Computed values

With vdW-DF2, we obtain for pyrite-type NiSe2 a spin magnetic moment μ_S on the nickel atom of 0.72 μB.

With r²SCAN0, we obtain for ilmenite-type TiNiO3 a spin magnetic moment μ_S on the nickel atom of 1.74 μB. Experimentally, it has an ordered moment of 2.25 μB (powder, for Ni, neutron diffraction).

With vdW-DF2, we obtain for infinite-layer NiLaO2 a spin magnetic moment μ_S on the nickel atom of 0.75 μB.

Calculations on orthorhombic lanthanum nickel boride LaNi12B6 in Cmc21, #36 with BLYP yield a spin magnetic moment μ_S on the nickel atom of 0.00 μB.